Simulation summary

Formula & Space group & System & Functional & Theoretical minimum direct band gap [eV] & observed \\
\hline
RbCaInP$_2$ & P$\bar{4}$m2, No. 115 & (001)-plane biaxial strain: -2.4% & HSE06@PBE & 1.817 & - \\
Ga$_4$SiO$_8$ & C2/m, No. 12 & external pressure of 1.5 GPa & PBEsol & 2.695 & - \\
H$_2$GeMoO$_6$ & R$\bar{3}$, No. 148 & - & HSE06 & 2.913 & - \\
ordered CsCl$_{0.8}$I$_{0.2}$ & P4/mmm, No. 123 & - & GW (G₀W₀@PBE) & 6.321 & - \\
HfSSe & P21/m & - & GW (G₀W₀@PBE) & 1.463 & - \\
InGa5As3P3 & P3m1 & - & r2SCANh & 1.192 & - \\
Ta$_2$O$_5$ & Cmmm, No. 65 & - & HSE03 & 4.001 & Ta2O5 (Amm2): band gap 4.0 eV (powder, diffuse reflectance) \\
LaLuO3 & P63/mmc & at 4 GPa & PBEsol+D3 & 3.214 & LaLuO3 (Pnma): optical gap 5.6 eV (at an unstated temperature, on a single crystal) \\